Nb₃Mo₄ (space group R-3m) / PET-OMAD-S (machine-learned potential) / lowest optical phonon at the zone centre (negative if imaginary) 152.0 cm⁻¹
BeNaAgSiSe4 (space group I-4) / r2SCAN / volume 23 Å³ per atom
15R-zinc sulfide (space group R3m) / Stillinger-Weber (force field) / volume 20 Å³ per atom; vs observed: volume = 19.85 Å³/atom (15-layer polytype, diffraction)
MgIrZn (space group Amm2) / r2SCAN / lattice constant a 4.274 Å / lattice constant b 3.066 Å / lattice constant c 13.37 Å / density 10.68 g/cm³ / mean distance to the nearest neighbour 2.659 Å
BaCrF₆ (space group R-3m), +0.5% biaxial strain parallel to (0001) / r2SCAN (remark: doubtful: the run may have ended in a false, metastable or unconverged electronic or spin state) / lowest optical phonon at the zone centre (negative if imaginary) -635.2 cm⁻¹
In4SSe (space group C2/m), -1% biaxial strain in the (001) plane / PET-OMAD-S (machine-learned potential) / volume 25 Å³ per atom
MgHg₂S₃ (space group Cmc2₁) / GW (G0W0 from PBEsol) / computed band gap 1.4 eV
Mg2Cu2Al (space group Immm) / r²SCAN+SOC / volume 16 Å³ per atom
PtRh (space group Pmmn) / PBEsol (remark: without LO-TO splitting) / highest zone-center phonon 222 cm⁻¹
FePtNi₁₀ (space group C2/m), ε = -2.4% along [010], all other strain components zero / r²SCAN+rVV10 / density of states within about 0.4 eV of the Fermi level 0.935 states/eV per atom / spin polarisation near the Fermi level -69.60 % / largest spin moment on one atom 3.222 μB
wurtzite SiGe (space group P63mc) / ωB97X / computed band gap 5.2 eV; vs observed: Si0.5Ge0.5 (alloy, amorphous): optical gap = 1.43 eV (film, hydrogenated a-Si,Ge:H, about 50 at.% Ge, magnetron sputtered, Tauc plot)
AlInGa₄P₂As₄ (space group C222) / BEEF-vdW / volume 24 Å³ per atom
CuAu-ordered copper aluminum disulfide, 6 GPa / sX-LDA / computed band gap 2.9 eV; vs observed: CuAlS2 (chalcopyrite) at ambient pressure: band gap = 3.5 eV (approximate)
RuGe₂ (space group C2/m), ε = +1% along [100], all other strain components zero / PBEsol / density of states within about 0.2 eV of the Fermi level 0.217 states/eV per atom / energy relative to the unstrained cell 1.572 meV/atom / uniaxial stress, positive in tension 3.342 GPa
BiSb₇ (space group R3m) / MACE-MPA-0 (machine-learned potential) / bulk modulus 35 GPa
calcium peroxide (CaO₂) (space group Immm) / MS2 / volume 13 Å³ per atom